Simulation summary

PBEsol predicts that PbMg4SSe4 [R3m] has a calculated Eg (direct) of 1.804 eV.
PBE0 gives Cd4MgHgBe2Te8 [Imm2] (+3.6% shear strain between [001] and [010]) a calculated Eg (direct) of 2.321 eV.
PBEsol gives NbAgRb2O4 [I-42m] a calculated Eg (direct) of 2.027 eV.
HSE06 gives TlSnAgS3 [Cmcm] (+1.6% biaxial strain in the (001) plane) a calculated Eg (direct) of 1.082 eV and a median of the energy distribution of optical transitions of 4.167 eV.
HSE06 predicts that Nb9AsO25 [P4/n] has a calculated Eg (direct) of 3.889 eV and a hole effective mass (harmonic mean over directions) of 3.659 m₀.
HSE06 predicts that Hg2Cd3Se4Te [Imm2] (+2% biaxial strain in the (100) plane, other dimensions held) has a calculated Eg (direct) of 0.513 eV.
r2SCAN gives ZrAl2PbO6 [R32] a calculated Eg (direct) of 3.073 eV.
HSE06 predicts that Al2InScCu4S4Se4 [C2] has a calculated Eg (direct) of 2.123 eV.
HSE06@PBE predicts that ordered Zr0.75Hf0.25O2 [Pmm2] (+4.5% shear strain between [100] and [010]) has a calculated Eg (direct) of 6.007 eV.
PBEsol+D3(BJ) predicts that C6Cl2N2S4 [P21/c] (at 8 GPa) has a calculated Eg (direct) of 0.561 eV.
LDA gives Ag2HgSiS3Se [Cm] a calculated Eg (direct) of 0.391 eV.
DD-PBE0 predicts that LaLiO2 [P4/nmm] (on the lattice of LiYO2) has a calculated Eg (direct) of 2.844 eV.
HSE06 predicts that CuInSnTeSe3 [P1] (+2.4% uniaxial strain along [010], other dimensions held) has a calculated Eg (direct) of 1.258 eV, an E(ε) − E(0) of 1.949 meV atom⁻¹ and a uniaxial stress (tension positive) of 0.941 GPa.
r2SCAN predicts that In6AsP5 [P31m] has a calculated Eg (direct) of 0.933 eV.
HSE06 predicts that CsNa2Bi [R-3m] has a calculated Eg (direct) of 0.385 eV and a hole effective mass (harmonic mean over directions) of 0.150 m₀.
TPSSh gives ordered AgCuAl0.5In0.5GaSe2Te2 [C2] a calculated Eg (direct) of 0.995 eV.
HSE06 gives Sc6TeO12 [R-3] a calculated Eg (direct) of 5.533 eV and a median of the energy distribution of optical transitions of 10.38 eV.
HSE06 gives ZnBeGe2As4 [I-42m] a calculated Eg (direct) of 0.745 eV.
rev-vdW-DF2 predicts that ZnPb2O2Cl2 [C2/m] has a calculated Eg (direct) of 2.618 eV.
evGW@r2SCAN predicts that Ag2CaS2 [P-3m1] has a calculated Eg (direct) of 2.139 eV and a median of the energy distribution of optical transitions of 6.729 eV.
revPBE0 gives HfAc2N2Se2 [I4/mmm] a calculated Eg (direct) of 2.828 eV and a median of the energy distribution of optical transitions of 7.388 eV.
PBEsol+U predicts that ordered CuIn0.5Al0.5O2 [P2/m] (+0.5% biaxial strain in the (100) plane) has a calculated Eg (direct) of 1.327 eV.
PBEsol predicts that SrAl2O4 (strontium aluminate) [Ama2] has a calculated Eg (direct) of 3.848 eV. In the lab, SrAl2O4 (P21) shows a band gap of 6.5 eV.
PBEsol gives PbSr2B3P3O15 [C2] (+2% uniaxial strain along [100]) a calculated Eg (direct) of 5.111 eV.
PBEsol gives ordered Au2Cd0.5Hg0.5Br4 [Amm2] (remark: doubtful: it relaxed to a cell whose proportions differ from the given one's by over 8%) a calculated Eg (direct) of 0.791 eV.
M06-HF predicts that Pb2SnO4 (lead-tin yellow type I) [I4/mmm] (at 12 GPa) has a calculated Eg (direct) of 9.280 eV.
PBEsol gives ordered Mg0.8Zn0.2Se [R-3m] a calculated Eg (direct) of 1.369 eV.
PBEsol gives C4H7BrINO2 [Cc] a calculated Eg (direct) of 2.416 eV.
GW (G₀W₀@r2SCAN) gives BiInCs2Br6 [Fm-3m] (+2% biaxial strain in the (001) plane, other dimensions held) a calculated Eg (direct) of 2.222 eV.
r2SCAN gives Zn5Mg2Se2Te5 [R3m] (on the lattice of Mg2Cd5Se2Te5) a calculated Eg (direct) of 0.832 eV.
N12-SX predicts that ordered Cd0.125Hg0.375Mg0.5S0.25Se0.75 [Cm] (+2% uniaxial strain along [010], other dimensions held) has a calculated Eg (direct) of 1.100 eV.
optB88-vdW gives wurtzite cadmium selenide (+2.4% uniaxial strain along [1-100], other dimensions held) a calculated Eg (direct) of 0.355 eV. Experiment gives unstrained CdSe (P63mc) a band gap of 1.73 eV (bulk).